DFT results

| formula | space group | system | method | remark | WF [eV] | expt. |
|---|---|---|---|---|---|---|
| NbWS4 | Cm | sheet, 2 layers | PBE+D3(BJ) | - | 5.92 | - |
| monoclinic tantalum niobium carbide TaNbC₂(010) slab | C2/m | t_film = 7.9 Å | PBE | - | 3.90 | - |
| TiSeTe | P3m1 | sheet, 5 layers | rev-vdW-DF2 | doubtful | 4.97 | - |
| TiSSe | - | P-for-Se substitution in a sheet, 1 out of 12 | PBE | - | 5.67 | - |
| zinc-blende niobium nitride(110) slab | - | t_film = 8.4 Å | PBE | - | 4.29 | NbN (phase not stated): work function = 3.92 eV |
| orthorhombic cobalt monoboride (CoB) | Pnma | (001) surface, t_film = 7.8 Å | LDA | - | 5.26 | - |
| α-Ti | P63/mmc | (0001) surface, 9.2 Å film | PW91 | - | 3.94 | work function = 4.45 eV ((0001) face) |
| cubic Ga-Hg compound GaHg(001) slab | P2₁3 | t_film = 11.4 Å | PBE | - | 4.14 | - |
| nickel thallium sulfide Ni₂TlS₂ | - | (101) thin film, thickness: approx. 7 Å | PBE | - | 4.78 | - |
| monoclinic Pt-Ni compound PtNi₃(001) slab | C2/c | t_film = 7.3 Å | LDA | - | 5.24 | - |
| orthorhombic Cu₂SeTe | Pmm2 | ultrathin sheet, number of layers: 1 | revPBE+D3(BJ) | doubtful | 4.99 | - |
| MoAlB MAB phase(001) slab | - | t_film = 4.6 Å | r²SCAN | doubtful: the k-mesh, or the interpolation on it, may be too coarse | 4.31 | - |
| HfWNi4 | C2/m | (100) surface, 11.7 Å film | PBE | - | 4.23 | - |
| tetragonal Cu-Pt compound CuPt(110) slab | P4/mmm | t_film = 9.8 Å | LDA | - | 5.63 | - |
| Ti₂AlC MAX phase(101̄0) slab | P6₃/mmc | t_film = 10.6 Å | PBEsol | - | 3.26 | - |
| monoclinic ZrSnS₂Se₂ | P2/m | ultrathin sheet, number of layers: 2 | r2SCAN+rVV10+SOC | - | 6.39 | - |
| BaN2 | C2/c | (010) surface, 8.7 Å film | r²SCAN | - | 1.63 | - |
| Ba2N | R-3m | (11-20) surface, 6.0 Å film | r2SCAN+D3(BJ)+SOC | - | 2.09 | - |
| Al2SeS | - | neutral Al-on-Se antisite in a sheet, 36-atom cell | rSCAN | - | 4.73 | - |
| monoclinic Be-Cu compound Be₃Cu(001) slab | C2/m | t_film = 6.4 Å | PBEsol | - | 4.23 | - |
| rutile vanadium dioxide(100) slab | - | t_film = 11.5 Å | PBEsol+U | - | 5.99 | VO2 (P21/c): work function = 4.81 eV |
| orthorhombic Zr-Ta compound ZrTa(010) slab | Cmmm | t_film = 7.2 Å | PBE | - | 4.26 | - |
| trigonal zirconium tungsten carbide ZrWC(112̄0) slab | P3m1 | t_film = 4.7 Å | PBE | - | 3.33 | - |
| platinum nickel silicide PtNiSi₂ | - | (010) thin film, around 11 Å in thickness, indices relative to the ordered structure's axes, outermost Si exchanged for Al | PBEsol | - | 4.24 | - |